Task: estimate the SevenNet-l3i5 (machine-learned potential) result for C40 chromium disilicide (+0.5% [0001] uniaxial strain) (remark: without LO-TO splitting).
Answer: highest zone-center phonon 388 cm⁻¹
When CrSi2 (P6222) is measured, the highest zone-centre phonon is 456 cm⁻¹ (the highest Raman-active mode, at 295 K, by Raman spectroscopy, on a single crystal).

Task: estimate the PBEsol result for Al₄Co₂CuNi [Amm2, No. 38] (remark: without LO-TO splitting).
Answer: highest zone-center phonon 382 cm⁻¹

Task: estimate the r²SCAN result for MoPd₄Ti [C2/m, No. 12] (remark: without LO-TO splitting).
Answer: highest zone-center phonon 223 cm⁻¹

Task: estimate the HSE06 result for CHf₄OSi₂ [P3̄m1, No. 164] (remark: without LO-TO splitting).
Answer: highest zone-center phonon 630 cm⁻¹

Task: estimate the PBEsol result for CrRu₄V₅ [P4/mmm, No. 123] (remark: without LO-TO splitting).
Answer: highest zone-center phonon 328 cm⁻¹

Q: What does PBEsol give for ordered RbCd₀.₅Zn₀.₅F₃ [Fm3̄m, No. 225] (remark: without LO-TO splitting)?
A: The highest zone-center phonon is 496 cm⁻¹.

Task: estimate the SevenNet-0 (machine-learned potential) result for MgMnO₃ [Cmcm, No. 63] (remark: not the ground state; without LO-TO splitting).
Answer: highest zone-center phonon 620 cm⁻¹

Task: estimate the PET-OMAD-S+D3(BJ) (machine-learned potential) result for C₃₂H₁₆O₆ [P2₁/c, No. 14] (remark: without LO-TO splitting).
Answer: highest zone-center phonon 3122 cm⁻¹

Task: estimate the MACE-MPA-0 (machine-learned potential) result for AsLaO₃ [R3m, No. 160] (remark: without LO-TO splitting).
Answer: highest zone-center phonon 702 cm⁻¹

Task: estimate the PBEsol result for AgBi₂Ca [P4/nmm, No. 129] (remark: without LO-TO splitting).
Answer: highest zone-center phonon 166 cm⁻¹

Q: What does PET-OMAD-S (machine-learned potential) give for HgPb₃S₃Se [R3m, No. 160] (remark: without LO-TO splitting)?
A: The highest zone-center phonon is 215 cm⁻¹.

Q: What does CHGNet 0.3.0 (machine-learned potential) give for Gd₂Mo₂O₇ [C2/m, No. 12] (remark: without LO-TO splitting)?
A: The highest zone-center phonon is 608 cm⁻¹.

Q: What does PET-MAD-S 1.6 (machine-learned potential) give for Cs2NbCl4I2 [I4/mmm] (remark: without LO-TO splitting)?
A: The highest zone-center phonon is 307 cm⁻¹.

Task: estimate the GFN1-xTB (tight binding) result for Ga2Al2BP5 [R3m] (remark: without LO-TO splitting).
Answer: highest zone-center phonon 640 cm⁻¹

Q: What does PET-OMAD-S (machine-learned potential) give for BeCu₂PbSe₄ [I4̄2m, No. 121] (remark: without LO-TO splitting)?
A: The highest zone-center phonon is 509 cm⁻¹.

Task: estimate the HSE06 result for Fe2NiSn3 [Cmmm] (remark: without LO-TO splitting).
Answer: highest zone-center phonon 253 cm⁻¹